Calculated properties

Task: estimate the r2SCAN result for Au₂InPd₂Sb (space group P4̄m2).
Answer: resistivity times mean free path, ρλ (along c) 16.30 10⁻¹⁶ Ω m²

Q: What does LDA (VWN) give for TiHfSSe₃ (space group P3m1) (at 1 gigapascals)?
A: The density of states within about 0.2 eV of the Fermi level is 0.191 states/eV per atom.

Task: estimate the PBEsol result for Mg3PtCu2 (space group P4/mmm).
Answer: energy of formation -0.3 eV per atom

Q: What does r2SCAN give for TiCu₂Al (space group P6₃/mmc)?
A: The volume is 14 Å³ per atom.
Experimentally, TiCu2Al (Fm-3m) has a volume of 13.66 Å³/atom (diffraction).

Task: estimate the r2SCAN result for LiMgP (space group R3̄m).
Answer: volume 18 Å³ per atom

Q: What does rev-vdW-DF2 give for LaScNi₂Sn₂ (space group P3̄m1) (at 2 gigapascals)?
A: The density of states within about 0.2 eV of the Fermi level is 0.485 states/eV per atom.

Task: estimate the MACE-MPA-0 (machine-learned potential) result for Mg2Hg2Se3Te (space group R3m) (+2% biaxial strain in the (11-20) plane, other dimensions held).
Answer: lowest optical phonon at the zone centre (negative if imaginary) 21.67 cm⁻¹

Q: What does PBEsol give for W₂NiAl₃ (space group R3̄m) (-1.5% axial strain in the [0001] direction)?
A: The density of states within about 0.2 eV of the Fermi level is 0.404 states/eV per atom, the energy relative to the unstrained cell is 4.107 meV/atom and the uniaxial stress, positive in tension is -6.542 GPa.

Task: estimate the MS2 result for Ta4GaSiN2 (space group P-6m2) (on the lattice of V4GaSiN2).
Answer: calculated band gap 0.0 eV

Q: What does LDA give for Cu₂CoIrS₄ (space group Pm) (remark: doubtful: it includes the strain energy of another functional's geometry)?
A: The energy of mixing from CuIrS2 and CuCoS2 in the P21/m structure is 14.44 meV/atom.

Q: What does LDA give for Sn₄Si₃GeSe₁₂ (space group P1) (remark: doubtful: it includes the strain energy of another functional's geometry)?
A: The energy of mixing from SnGeSe3 and SnSiSe3 in the P21/c structure is -1.762 meV/atom.

Q: What does PBEsol give for RbRhSe₂ (space group R3m)?
A: The calculated band gap is 0.7 eV.

Q: What does r2SCAN give for BaCaAu₂P₂ (space group P3̄m1) (remark: without LO-TO splitting)?
A: The top optical phonon is 212 cm⁻¹.

Task: estimate the GW (G₀W₀@r2SCAN) result for TaRuAs (space group F4̄3m) (+3% isotropic strain within the (111) plane).
Answer: calculated smallest direct gap 0.985 eV

Task: estimate the RS-DDH result for rhombohedral KNbO3 (space group R3m) (+0.5% biaxial strain in the (10-10) plane).
Answer: calculated band gap 3.8 eV

Task: estimate the SevenNet-0+D3(BJ) (machine-learned potential) result for CaC4S4 (space group I41/amd) (remark: without LO-TO splitting).
Answer: top optical phonon 2055 cm⁻¹

Task: estimate the rVV10 result for HfPt₂Se₅Te (space group P3m1) (-1.6% isotropic strain within the (0001) plane) (remark: without LO-TO splitting).
Answer: top optical phonon 215 cm⁻¹

Task: estimate the r2SCAN result for Zr4AlSiN2 (space group P-6m2).
Answer: density 5.838 g/cm³, mean distance to the nearest neighbour 2.426 Å, lattice constant a 3.248 Å, lattice constant c 13.95 Å and mean distance from the Zr site to its 3 nearest neighbours 2.271 Å

Q: What does r2SCAN+D3(BJ) give for β-selenium dioxide (+0.8% isotropic strain within the (001) plane)?
A: The lowest optical phonon at the zone centre (negative if imaginary) is 43.38 cm⁻¹.

Q: What does PBEsol give for Ba4S3O (space group C2/m)?
A: The transverse speed of sound in a polycrystal is 1.956 km/s and the elastic Debye temperature is 214.6 K.

Task: estimate the M06-SX result for Cd3SSe2 (space group P3m1).
Answer: calculated band gap 1.6 eV

Task: estimate the r2SCAN result for MoTi₃C₄ (space group I4/mmm).
Answer: energy of formation -0.8 eV per atom

Task: estimate the PET-MAD-S 1.6 (machine-learned potential) result for TaVN₂ (space group Pmn2₁) (remark: doubtful: the cell is unstable against strain in DFT).
Answer: shear modulus (Hill average) 60.02 GPa, Young's modulus (Hill average) 165.4 GPa, Poisson's ratio (Hill average) 0.378, longitudinal speed of sound in a polycrystal 5.779 km/s, transverse speed of sound in a polycrystal 2.557 km/s and elastic Debye temperature 377.9 K

Q: What does HSE06 give for Ga₂AlPAs₂ (space group I4̄m2) (at 1 gigapascals)?
A: The calculated band gap is 2.1 eV.